Computed values

| Compound | Space group | System | Method | Remark | Result | experimental value |
|---|---|---|---|---|---|---|
| In1 O4 Sb3 Se2 | Amm2, orthorhombic | 16 GPa | PET-OMat-S (machine-learned potential) | - | volume 14.8 Å³/atom | - |
| Cr1 Cs3 F12 Mn2 | Amm2, orthorhombic | - | PBEsol | - | volume 17.1 Å³/atom | - |
| Hg3 Mg5 S4 Se4 | R3m, rhombohedral | - | PET-OMat-S (machine-learned potential) | - | lowest optical phonon at the zone centre (negative if imaginary) 16.21 cm⁻¹ | - |
| ZnSiN2 | P3m1 | - | PBEsol | - | elastic constant C13 90.84 GPa; elastic constant C33 401.6 GPa; elastic constant C44 73.00 GPa; Poisson's ratio (Hill average) 0.281; longitudinal speed of sound in a polycrystal 8.006 km/s; transverse speed of sound in a polycrystal 4.421 km/s | - |
| Br2 Cs1 I1 Pb1 | P4/mmm, tetragonal | - | PBE+D3 | without LO-TO splitting | top optical phonon 83 cm-1 | - |
| C8 Hf1 Si7 | P3m1, trigonal | - | RPBE | - | mean electron mass 0.50 m_e | - |
| CdIn2GeO6 | P-6m2 | at 10 GPa | r2SCAN | - | change in volume -6.380 % | - |
| hexagonal-diamond Ge | P63/mmc, hexagonal | uniaxial strain ε = -0.5% along [11-20] | LDA | - | volume 21.7 Å³/atom | unstrained Ge (Fd-3m): volume = 22.63 Å³/atom (diffraction) |
| In4PAs2Sb | Pm | - | MACE-MPA-0 (machine-learned potential) | - | bulk modulus 50 GPa | - |
| C1 Ge1 Pb1 Sn1 | P3m1, trigonal | - | PET-OMat-S (machine-learned potential) | - | elastic constant C11 85.31 GPa; elastic constant C12 37.72 GPa; elastic constant C13 40.84 GPa; elastic constant C33 79.70 GPa; elastic constant C44 -7.13 GPa | - |
| Co1 Ni2 Ru1 | P-6m2, hexagonal | - | PBE | - | density of states within about 0.2 eV of the Fermi level 1.362 states/eV per atom; mean Fermi velocity 2.525 10⁵ m/s; spin polarisation near the Fermi level -34.88 %; largest spin moment on one atom 1.792 μB | - |
| M'-YTaO4 | - | uniaxial strain ε = +1% along [001] | PET-OMAD-S (machine-learned potential) | - | volume 12.1 Å³/atom | unstrained YTaO4 (P2/c): volume = 12.25 Å³/atom (diffraction) |
| PtPb4 | P4/nbm | - | SevenNet-0 (machine-learned potential) | - | volume 28.7 Å³/atom | volume = 26.55 Å³/atom (diffraction) |
| Pb2 S1 Se5 Sn6 Te2 | Pm, monoclinic | - | PET-OMat-S (machine-learned potential) | - | bulk modulus 19 GPa | - |
| Ru3RhAl4 | Im-3m | - | RPBE | - | density of states within about 0.2 eV of the Fermi level 0.712 states/eV per atom | - |
| tetragonal WO3 | P4/ncc, tetragonal | - | r2SCAN | - | energy relative to the P-421m structure 1.28 meV/atom | - |
| ZrTaSi | Pnma | - | PW91 | doubtful: it includes the strain energy of another functional's geometry | energy of formation -0.71 eV/atom | - |
| lithium formate monohydrate (LiCH3O3) | - | -0.5% equibiaxial strain in (001) | MACE-MPA-0+D3(BJ) (machine-learned potential) | - | volume 9.9 Å³/atom | - |
| Br2 Ca6 Cl1 P3 | P31m, trigonal | - | PET-OMAD-S (machine-learned potential) | - | lowest optical phonon at the zone centre (negative if imaginary) 71.05 cm⁻¹ | - |
| Co3 Fe5 Ni1 Pt1 | Amm2, orthorhombic | - | PBEsol | - | lattice constant a 3.552 Å; lattice constant b 3.624 Å; lattice constant c 17.59 Å; density 10.41 g/cm³; mean distance to the nearest neighbour 2.466 Å; shortest distance from Fe to its first shell of neighbours 2.440 Å | - |
| Cd1 Co1 O2 | R-3m, rhombohedral | - | r2SCAN | doubtful: the run may have ended in a false, metastable or unconverged electronic or spin state | theoretical band gap 0.00 eV | - |
| Al2 Ga1 In1 S6 | R3, rhombohedral | +2.4% equibiaxial strain in (11-20) | HSE06@PBE | - | theoretical smallest direct gap 2.570 eV | - |
| Ag1 Cl2 Na1 | P4/mmm, tetragonal | +2.4% equibiaxial strain in (110) | PBEsol | - | strain normal to the (110) plane -1.809 % | - |
| Ge2 N4 Zr1 | R3m, rhombohedral | uniaxial strain ε = +1.5% along [0001] | PBEsol | - | volume 11.4 Å³/atom | - |